Computed values

monoclinic SnSi5C6 in Cm by HSE06@PBE => calculated smallest direct gap 2.101 eV
tetragonal Ba2ZrTiO6 in P4/mmm, [001] axis strained uniaxially by +0.8% by HSE06 hybrid DFT => calculated smallest direct gap 3.717 eV
tetragonal Ge5SiN8 in I-4, ε_biax = +1.5% in the (001) plane by HSE06@PBE => calculated smallest direct gap 3.278 eV
monoclinic In2ScAlN4 in Cm, [100] axis strained uniaxially by -1% by DFT (PBE) => calculated smallest direct gap 1.403 eV
8H-zinc monosulfide, ε_biax = +2% in the (0001) plane by HSE06@PBE => calculated smallest direct gap 3.168 eV [lab value: unstrained ZnS (8H, P63mc): band gap 3.83 eV]
tetragonal BaTiO3 in P4mm by HSE03 => calculated smallest direct gap 3.539 eV [lab value: smallest direct gap 3.13 eV (tetragonal, single crystal, 298 K, from k^2 extrapolation, optical absorption edge)]
rhombohedral Al4P3As in R3m by DFT (PBEsol) => calculated smallest direct gap 2.150 eV
monoclinic GeSiO4 in P21, in the unit cell of SnSiO4 by HSE06@PBE => calculated smallest direct gap 5.809 eV
trigonal Sn3S5Se in P3m1, [11-20] axis strained uniaxially by -1% by PBE0@PBE => calculated smallest direct gap 2.613 eV
RbBr in Fm-3m, on the lattice of RbI by DFT-LDA => calculated smallest direct gap 3.777 eV [lab value: unstrained RbBr (rock salt, Fm-3m): band gap 7.2 eV (mostly low-temperature values)]
rhombohedral Ge9Si in R3m, under biaxial strain of -1.5% in the (0001) plane, other dimensions fixed by PBE0 (remark: doubtful: the k-mesh, or the interpolation on it, may be too coarse) => calculated smallest direct gap 1.766 eV
orthorhombic trilithium tantalate in Pmn21, [001] axis strained uniaxially by +0.5% by HSE06 hybrid DFT => calculated smallest direct gap 7.237 eV [lab value: unstrained Li3TaO4 (alloy, Fm-3m): smallest direct gap 4.95 eV (diffuse reflectance)]
monoclinic YSc2In3N6 in C2/m by HSE03 => calculated smallest direct gap 3.071 eV
trigonal Mo2SSeTe2 in P3m1, ε_biax = -1% in the (0001) plane by rev-vdW-DF2 (remark: doubtful: the gap is so narrow that the bands may be crossed or inverted) => calculated smallest direct gap 0.317 eV
hexagonal barium zirconium trisulfide in P63/mmc by HSE03 => calculated smallest direct gap 0.264 eV [lab value: BaZrS3 (distorted perovskite, Pnma): band gap 1.83 eV (powder, diffuse reflectance and transmittance)]
tetragonal Ga5P2As2Sb in I-4m2 by DFT-LDA => calculated smallest direct gap 0.480 eV
tetragonal Sn4ZnS5 in I4/mmm, under 3 GPa pressure by HSE06 hybrid DFT => calculated smallest direct gap 1.060 eV
trigonal GaAlN2 in P3m1, under biaxial strain of -3% in the (0001) plane, other dimensions fixed by HSE06@PBE => calculated smallest direct gap 4.166 eV
monoclinic Al2PAs in Cm, ε_biax = +0.8% in the (001) plane by DFT (PBE) => calculated smallest direct gap 1.793 eV
h-boron nitride in P63/mmc, under biaxial strain of +1.5% in the (0001) plane, other dimensions fixed by DFT-LDA => calculated smallest direct gap 3.313 eV [lab value: BN (hexagonal (h-BN), P63/mmc): smallest direct gap 6.4 eV (film, 300 K, photocurrent spectroscopy)]
SnSSe, 2D slab by DFT (PBEsol) => calculated smallest direct gap 0.932 eV
AlH3 in R-3c, -2% uniaxial strain along [0001] by GW (G0W0 from PBE) => calculated smallest direct gap 4.578 eV [lab value: unstrained AlH3 (R-3c): optical gap 3.72 eV (powder, UV-vis diffuse reflectance absorption edge)]
trigonal HfZrSe4 in P-3m1 by revPBE => calculated smallest direct gap 1.087 eV
trigonal InGaP2 in P3m1 by PBE0@PBE => calculated smallest direct gap 2.133 eV [lab value: Ga0.5In0.5P (alloy, F-43m): band gap 1.98 eV]
Sb2S3, sheet, -2% uniaxial strain in its plane, at right angles to a shortest lattice vector by DFT-LDA => calculated smallest direct gap 1.125 eV
GeSi7C8 in P3m1, +1.5% uniaxial strain along [0001] by DFT (PBEsol) => calculated smallest direct gap 3.204 eV
Li2PbO2 in C2/c by HSE03 => calculated smallest direct gap 3.409 eV
trigonal elemental selenium in P3221 by HSE06 hybrid DFT => calculated smallest direct gap 1.112 eV [lab value: smallest direct gap 1.95 eV (at an unstated temperature)]
xenotime YPO4 in I41/amd by HSE06@PBE => calculated smallest direct gap 8.107 eV [lab value: optical gap 8.55 eV (powder, 7 K, exciton peak in VUV luminescence excitation spectrum)]
orthorhombic KBiHf2O6 in Pmm2, [010] axis strained uniaxially by +3% by HSE06@PBE => calculated smallest direct gap 4.786 eV
orthorhombic Ba3ZrTi2O9 in Amm2, ε_biax = -1% in the (001) plane by HSE06+D3(BJ)-ATM => calculated smallest direct gap 3.706 eV
tetragonal GaAlSb2 in P-4m2 by DFT (PBEsol) => calculated smallest direct gap 0.354 eV